Computed values

crystal & symmetry & case & functional & result & expt. \\
\hline
HfWO$_5$ & No. 2 & - & DFT-PBE & calculated density 8.32 g cm⁻³; atomization energy per atom 7.03 eV/atom & - \\
ScAlAc$_2$O$_6$ & No. 225 & - & DFT-PBE & atomic volume 12.8 Å³ per atom & - \\
ZnCoFe4O8 & F-43m & element: Fe & PET-OMat, harmonic, on a structure that the potential relaxed and DFT didn't & lowest Γ-point optical phonon frequency from a machine-learned potential (negative if imaginary) 134 cm-1; maximum phonon frequency at Γ from a machine-learned interatomic potential (no NAC) 642 cm-1; lowest phonon frequency at cell-doubling wavevectors from a machine-learning potential (negative if imaginary) 89 cm-1; MLIP minimum phonon frequency ω$_{min}$ (negative if imaginary, otherwise 0) 0 cm-1; maximum phonon frequency (machine-learning potential) 646 cm-1; mean phonon frequency ⟨ω⟩ (MLIP) 341 cm-1 & ZnCoFe4O8 (alloy, Fd-3m): highest zone-centre phonon = 683 cm⁻¹ (nanostructure, Raman) \\
ZrCuAl & Imma & - & DFT-r2SCAN & ΔE$_f$ -0.46 eV/atom & - \\
RbNbN2 & P41212 & - & DFT-PBE & atomic volume 20.4 Å³ per atom & - \\
Te7Br2 & C2/m & - & rev-vdW-DF2 & ΔE$_f$ -0.06 eV/atom & - \\
RbMn3CrO8 & P-3m1 & - & r²SCAN+rVV10 & atomic volume 14.7 Å³ per atom & - \\
ZnAlPSe & Pmn21 & - & a fit to the RPA's screening (on r²SCAN's bands) & inverse screening length 1.21 Å⁻¹ & - \\